Simulation summary

H8TiN2F6 (P-3m1); SevenNet-l3i5+D3(BJ) (machine-learned potential); mean atomic volume 8.4 A^3/atom [measured: volume 8.39 Å³/atom (diffraction)]
In2VAsO8 (I-4); CHGNet 0.3.0 (machine-learned potential); minimum optical phonon frequency ω_min at the Γ point (imaginary modes negative) 95.04 cm⁻¹
cotunnite HfO2; SevenNet-0 (machine-learned potential); mean atomic volume 10.1 A^3/atom [measured: HfO2 (P21/c): volume 11.53 Å³/atom (diffraction)]
In3Ga3PAs5 (R3); r2SCAN0; calculated band gap 1.41 eV
Pt2NiCu9 (Cmmm), +3% biaxial strain parallel to (001); PET-OMat-S (machine-learned potential); strain energy 7.756 meV/atom; avg. in-plane stress (+ = tension) 2.898 GPa
Ta4Os (I4/m); HISS+SOC; mean atomic volume 17.1 A^3/atom
Pb4SnS2Se3 (R-3m); PET-OMat-S (machine-learned potential); minimum optical phonon frequency ω_min at the Γ point (imaginary modes negative) 20.57 cm⁻¹
Pt3Cu7 (Cm); PET-OMat-S (machine-learned potential); B0 166 GPa